Computed values

SOGGA run on monoclinic LaScIn2N4 [C2/m] finished: hole effective mass (harmonic mean over directions) = 0.607 m₀
OFR2 run on monoclinic Be2Zn2STe3 [Pm] finished: hole effective mass (harmonic mean over directions) = 0.300 m₀
r²SCAN run on rhombohedral LiNbSe3 [R3c] (remark: doubtful) finished: static εr = 32.9
HSEsol run on orthorhombic Sr2BeAs2 [Cmc2_1] (remark: doubtful) finished: calculated energy gap = 0.20 eV
vdW-DF-cx run on hexagonal Sc2Y [P6/mmm] finished: ab-plane ρ × λ = 11.31 10⁻¹⁶ Ω m², c-axis resistivity–mean free path product = 9.051 10⁻¹⁶ Ω m²
HSE run on orthorhombic V2MoO8 [Cmm2], -2% uniaxial strain parallel to [001] (remark: doubtful: it relaxed to a cell whose proportions differ from the given one's by over 8%) finished: average volume per atom = 14.0 Å³/atom; vs lab value: unstrained V2MoO8 (Cmm2): volume = 13.18 Å³/atom (diffraction)
r²SCAN0+SOC run on monoclinic InGaAl4N3P3 [Cm], +1.5% uniaxial strain parallel to [100] finished: calculated energy gap = 1.84 eV
DD-RSH-CAM run on tetragonal BeLiVO4 [I-4] finished: calculated energy gap = 7.51 eV